crystal & space group & case & theory & remark & result & experimental value \\
\hline
CoNiSn & P63/mmc & - & DFT-r2SCAN & - & net magnetic moment μ 0.00 μB/atom & - \\
AcNi2As2 & I4/mmm & - & DFT-r2SCAN & - & mean atomic volume 18.1 Å³/atom & - \\
(100)-oriented rock-salt MgSe surface & Fm-3m & - & DFT (LDA) & - & surface energy per unit area 0.47 J m⁻² & - \\
Al$_2$Si$_2$O$_7$ & P-1 & - & DFT-r2SCAN & - & shear modulus 169 GPa; elastic modulus 418 GPa & - \\
CsSc$_6$Te$_8$ & Pmma & - & DFT-r2SCAN & - & mean atomic volume 32.4 Å³/atom & - \\
CoN & P42/mnm & (210) surface & DFT-r2SCAN & - & WF 5.74 eV & - \\
(100)-oriented pyrite-type OsTe$_2$ surface & - & - & r2SCAN+rVV10 & - & surface energy per unit area 1.32 J m⁻² & - \\
MgZnO$_2$ & Pmc2$_1$ & - & DFT-r2SCAN & - & net magnetic moment μ 0.00 μB/atom & - \\
MgSi2O5 & Pnna & - & DFT-r2SCAN & - & computed electronic band gap 5.64 eV & - \\
KHf12B16Bi7 & P3m1 & - & a learned potential, on a structure that the potential relaxed and DFT didn't & - & volume after relaxation with a machine-learning interatomic potential instead of DFT 16.10 Å³/atom; energy of formation ΔE$_f$ from a machine-learned interatomic potential at the geometry optimized with that potential rather than DFT -0.762 eV/atom; MLIP energy above competing phases (MLIP-relaxed structure, no DFT relaxation) 57 meV per atom & - \\
Te2Se & P63mc & - & r2SCAN+rVV10 & - & formation energy from the elements 0.04 eV/atom & - \\
YCoGa & Pnma & - & DFT-r2SCAN & - & bulk modulus B$_0$ 80 GPa & - \\
La$_2$Pd$_2$O$_5$ & P4$_2$/m & - & DFT-HSE06 & - & formation energy from the elements -2.28 eV/atom & - \\
TiO$_2$(B) & C2/m & - & r2SCAN+U+rVV10 & - & shear modulus 67 GPa; elastic modulus 181 GPa & TiO2 (phase not stated): shear modulus = 110 GPa (typical, dense ceramic), Young's modulus = 287 GPa (single crystal) \\
Hf$_3$Os$_2$Au$_2$ & I4/mmm & - & DFT-r2SCAN & - & formation energy from the elements -0.64 eV/atom & - \\
(100)-oriented TiMo$_3$C$_3$ surface & Pmma & - & DFT-r2SCAN & on (100), nearest to C and Ti & E$_a$(H$_2$O* dissociation, r2SCAN) 0.68 eV; r2SCAN transition-state energy for H$_2$O dissociation 0 eV; final-state energy for H$_2$O dissociation onto adjacent sites (r2SCAN) -0.52 eV & - \\
W2MoTe4 & P-1 & (001) surface & DFT-r2SCAN & on (001), next to Mo and Te & H$_2$ dissociation barrier starting from the gas-phase molecule at the r2SCAN level 1.35 eV; E$_a$(H$_2$* dissociation, r2SCAN) 1.84 eV; r2SCAN transition-state energy for H$_2$ dissociation 1.35 eV & - \\
Ca$_3$Rh$_4$Ge$_{13}$ & Pm-3n & - & DFT-r2SCAN & - & theoretical density 6.67 g/cm3; decomposition energy (negative if stable) 89 meV per atom; cohesive energy (E$_{coh}$) 4.35 eV/atom; total DOS at the Fermi energy 0.38 per eV per atom & - \\
Ce$_3$Nb$_2$Si$_3$ & P6$_3$/mcm & - & DFT-r2SCAN & the magnetic order is undecided & net magnetic moment μ 0.25 μB/atom & - \\
TiVGaC & Pnma & - & DFT-r2SCAN & - & shear modulus 119 GPa; elastic modulus 289 GPa & - \\
ScFePd$_2$ & I4/mmm & - & DFT-r2SCAN & the magnetic order is undecided & net magnetic moment μ 0.83 μB/atom & - \\
(001)-oriented CaIr$_2$Si$_2$ surface & Pnma & - & DFT-r2SCAN & - & surface energy per unit area 1.34 J m⁻² & - \\
1T-PtSe$_2$ & - & - & r2SCAN+rVV10 & - & mean atomic volume 21.2 Å³/atom & volume = 20.18 Å³/atom (diffraction) \\
Co$_{15}$RuAl$_{15}$B & Cm & - & DFT-r2SCAN & - & formation energy from the elements -0.48 eV/atom & - \\
HfTa$_2$Co$_2$CuInSnGe & P3m1 & - & DFT-r2SCAN & - & bulk modulus B$_0$ 160 GPa & - \\
CdZn$_{19}$Sn$_{20}$N$_{40}$ & P-4 & - & DFT-HSE06 & - & computed E$_g$ (with SOC) 1.22 eV; theoretical density 6.57 g/cm3; decomposition energy (negative if stable) 50 meV per atom & - \\
In2(CN2)3 & R-3c & - & r2SCAN+rVV10 & - & shear modulus 29 GPa; elastic modulus 77 GPa & - \\
Sc2HgSe2S2 & P-3m1 & (0001) surface plane & r2SCAN+rVV10 & - & surface energy per unit area 0.12 J m⁻² & - \\
PdAu2 & P-3m1 & (01-12) surface & DFT-r2SCAN & - & surface energy per unit area 1.19 J m⁻² & - \\
Ba$_2$InAlO$_5$ & Imma & - & DFT-HSE06 & - & mean atomic volume 15.2 Å³/atom & Ba2InAlO5 (P63/mmc): volume = 15.78 Å³/atom (diffraction) \\
NaSr$_5$Zn$_6$O$_{12}$ & Pmn2$_1$ & - & DFT-r2SCAN & - & computed electronic band gap 0.00 eV & - \\
TlLaSc7In7F48 & R3, no. 146 & - & r2SCAN0 & - & computed electronic band gap 8.33 eV & - \\